First-principles data

crystal	space group	functional	remark	result	experiment
Mn3BiI3	Pm	HSE12s	not the ground state; doubtful: it relaxed to a cell whose proportions differ from the given one's by over 8%	calculated band gap 0.74 eV	-
hexagonal zinc telluride	P63mc	PBEsol+D3	-	average volume per atom 28.2 Å3/atom	ZnTe (F-43m): volume = 28.22 Å³/atom (diffraction)